Computed values

crystal	symmetry	system	functional	remark	result	observed
CaPbTi₂O₆	#99	at 2.5 GPa	DFT (PBE)	-	change in volume -7.559 %	-
indium(II) sulfide	#58	+4.5% shear strain between [100] and [001]	MS2	-	theoretical smallest direct gap 2.022 eV	unstrained InS (Pnnm): smallest direct gap = 2.45 eV (single crystal, 290 K, electroreflectance)
NaCdBO₃	#15	-	r2SCAN meta-GGA	-	density 4.541 g/cm³; mean distance to the nearest neighbour 1.723 Å; lattice constant a 5.137 Å; lattice constant b 9.266 Å; lattice constant c 6.148 Å; β of the conventional cell 103.9 °	-
CrNbS₄	#65	spins alternating (010) planes	DFT (PBEsol)	-	net magnetic moment 0.0 μB/atom	-
Ru₃AgS₃	#176	-	PET-MAD-S 1.6 (machine-learned potential)	-	formation energy -0.2 eV/atom	-
YSc3Al3N7	R3m	+2.4% biaxial strain in the (0001) plane	PET-MAD-S 1.6 (machine-learned potential)	-	energy relative to the unstrained cell 18.36 meV/atom; mean in-plane stress, positive in tension 11.29 GPa	-
ZrMoSi₄	#3	+0.8% biaxial strain in the (010) plane	r2SCAN meta-GGA	-	longest distance from Zr to its first shell of neighbours 3.319 Å; strain normal to the (010) plane -0.290 %	-
Mg2TlInH6	P4/mmm	+1.2% biaxial strain in the (100) plane	DFT (PBE)	-	lattice constant c 16.28 Å; density 4.712 g/cm³; mean distance to the nearest neighbour 2.177 Å; shortest distance from In to its first shell of neighbours 2.829 Å; longest distance from In to its first shell of neighbours 2.858 Å; strain normal to the (100) plane -0.873 %	-
ordered MoS₁.₅Se₀.₅	#31	-	GFN1-xTB (tight binding)	doubtful: it relaxed to a cell whose proportions differ from the given one's by over 8%	volume 18 Å³/atom	-
MgSiO3	Cm	at 2.5 GPa	MACE-MPA-0 (machine-learned potential)	-	volume 10 Å³/atom	MgSiO3 (Pbca) at ambient pressure: volume = 10.42 Å³/atom (diffraction)
SbVC2	P63mc	-	DFT (PBEsol)	-	formation energy 0.9 eV/atom	-
ordered Ba₀.₅Sr₀.₅TiO₃	#225	-1.2% biaxial strain in the (001) plane	rigid-ion Morse (force field)	-	volume 12 Å³/atom	-
ordered Al₂Se₁.₅Te₁.₅	#10	-1.5% biaxial strain in the (001) plane	PBE+D3(BJ)	-	volume 23 Å³/atom	-
AlBiO₄	#82	-	PBE0@PBE	-	theoretical smallest direct gap 4.292 eV	-
ScAlN2	Pna21	at 9 GPa	DFT (PBE)	doubtful	enthalpy relative to the P4/mmm structure -9.42 meV/atom	-
ordered Ba₀.₅Sr₀.₅HfO₃	#44	+2.25% shear strain between [100] and [010]	HSE06@PBE	-	theoretical smallest direct gap 5.614 eV	-
ordered Ge₀.₂₅Si₀.₇₅	#63	+3% uniaxial strain along [001]	DFT (PBEsol)	-	energy relative to the unstrained cell 8.317 meV/atom; uniaxial stress, positive in tension 4.234 GPa	-
ordered Sn₀.₂₅Ge₀.₂₅Si₀.₅O₂	#1	+1.6% uniaxial strain along [001]	DFT (PBE)	-	energy relative to the unstrained cell 1.179 meV/atom; uniaxial stress, positive in tension 1.534 GPa	-
Hf₃Si₃N₈	#146	-	PET-MAD-S 1.6 (machine-learned potential)	-	shear modulus (Hill average) 80.81 GPa; Young's modulus (Hill average) 206.2 GPa; elastic constant C11 239.0 GPa; elastic constant C12 84.53 GPa; elastic constant C13 94.79 GPa; elastic constant C33 392.1 GPa	-
Ga₂NP	#156	-3% biaxial strain in the (0001) plane, other dimensions held	PET-OMat-S (machine-learned potential)	-	energy relative to the unstrained cell 22.18 meV/atom; mean in-plane stress, positive in tension -7.656 GPa	-
BaCeNCl₃	#46	+2.4% biaxial strain in the (001) plane	DFT (PBE)	-	lattice constant a 6.372 Å; lattice constant b 7.001 Å; lattice constant c 14.93 Å; density 3.966 g/cm³; mean distance to the nearest neighbour 2.691 Å; shortest distance from N to its first shell of neighbours 2.100 Å	-
2H-LiNbS2	P63/mmc	at 4 GPa	DFT (PBEsol)	-	volume 15 Å³/atom	LiNbS2 (P63/mmc) at ambient pressure: volume = 15.49 Å³/atom (diffraction)
Li₂GdIn	#225	-	DFT (PBE)	doubtful: the average over energy may be far from the value at the Fermi level itself, and can even change the other way	density of states within about 0.2 eV of the Fermi level 0.325 states/eV per atom; mean Fermi velocity 2.623 10⁵ m/s; spin polarisation near the Fermi level -30.66 %	-
AgH₄SbO₄	#10	-	MACE-MPA-0+D3(BJ) (machine-learned potential)	-	bulk modulus 43 GPa	-